rVV10 gives ZrS3 [P21/m, monoclinic] (uniaxially strained by -1% along [100]) a V/N of 21 Å³ per atom.

HSE06 gives LuTaC2 [R-3m, rhombohedral] a V/N of 12 Å³ per atom.

r2SCAN predicts that TiTaNb2 [Pmmm] has a V/N of 18 Å³ per atom.

PBEsol predicts that CaIrPd [Imma, orthorhombic] has a V/N of 18 Å³ per atom.

AM05 predicts that KAgPbF6 [P312, trigonal] has a V/N of 20 Å³ per atom.

SevenNet-l3i5 (machine-learned potential) gives NaRbK2OI2 [I4mm, tetragonal] a V/N of 35 Å³ per atom.

r2SCAN predicts that Ga2AlNAs2 [I-4m2, tetragonal] (external pressure of 5 GPa) has a V/N of 18 Å³ per atom.

r2SCAN gives ordered MgTe0.25S0.5Se0.25 [Pmm2, orthorhombic] a V/N of 26 Å³ per atom.

Experiment gives OsB2 (Pmmn) a volume of 9.18 Å³/atom (diffraction). r2SCAN predicts that orthorhombic OsB2 [Pmmn, orthorhombic] has a V/N of 9 Å³ per atom.

PET-MAD-S 1.6 (machine-learned potential) gives LiHg2TlSeS3 [Cm, monoclinic] a V/N of 26 Å³ per atom.

PET-OMAD-S (machine-learned potential) predicts that ordered NaMgP0.5As0.5 [P4mm, tetragonal] has a V/N of 22 Å³ per atom.

MACE-MPA-0 (machine-learned potential) gives CsGaH4 [F-43m, cubic] a V/N of 20 Å³ per atom.

r2SCAN+D4 gives ordered Mg0.5Cd0.25Zn0.25Se [P-4m2, tetragonal] a V/N of 26 Å³ per atom.

r2SCAN gives ScNbMoGa [Cmm2, orthorhombic] a V/N of 18 Å³ per atom.

r2SCAN predicts that MgZnSn [F-43m, cubic] has a V/N of 22 Å³ per atom.

HSE06 gives Zr2PbO2 [I4/mmm, tetragonal] a V/N of 16 Å³ per atom.

BLYP predicts that Co2AgSn4 [R-3m, rhombohedral] has a V/N of 22 Å³ per atom.

PET-OMat-S (machine-learned potential) gives Fe2CoPd3 [P2/m, monoclinic] a V/N of 14 Å³ per atom.

r2SCAN+SOC predicts that V2TaC2 [C2/c, monoclinic] has a V/N of 11 Å³ per atom.

PET-OMat-S (machine-learned potential) predicts that Zr2CoSi2 [C2/m] (-1% uniaxial strain along [100]) has a V/N of 16 Å³ per atom.

PET-MAD-S 1.6 (machine-learned potential) predicts that MgZn2S3 [P3m1] has a V/N of 21 Å³ per atom.

MACE-MPA-0 (machine-learned potential) gives Cu2CdGeSeTe3 [Cm, monoclinic] (ε_biax = +0.75% in the (001) plane) a V/N of 28 Å³ per atom.

rVV10 predicts that ordered Zn0.5Cd0.5AlCl4 [P1, triclinic] has a V/N of 26 Å³ per atom.

optB86b-vdW predicts that MgB2SiO6 [R-3, rhombohedral] has a V/N of 8 Å³ per atom.

PBEsol predicts that TaNb2Mo3 [Cmmm] has a V/N of 16 Å³ per atom.

Experiment gives Ta2O5 (Pmmm) a volume of 12.73 Å³/atom (diffraction). BEEF-vdW gives Ta2O5 [Cmmm, orthorhombic] (initial space group P2/m) a V/N of 14 Å³ per atom.

r2SCAN gives ordered MgAl0.5In1.5O4 [R-3m, rhombohedral] a V/N of 12 Å³ per atom.

GFN1-xTB (tight binding) predicts that CSi3 [R3m, rhombohedral] has a V/N of 16 Å³ per atom.

PBEsol gives Fr2KInH2F4 [I4/mmm, tetragonal] a V/N of 20 Å³ per atom.

vdW-DF2 predicts that Ag2Si [P4/nmm, tetragonal] has a V/N of 20 Å³ per atom.

MACE-MPA-0 (machine-learned potential) gives Zr3TaSi4 [Pm] a V/N of 17 Å³ per atom.

SCAN gives ordered Sc0.25In0.25Al0.5N [R-3m, rhombohedral] (external pressure of 7.5 GPa) a V/N of 10 Å³ per atom.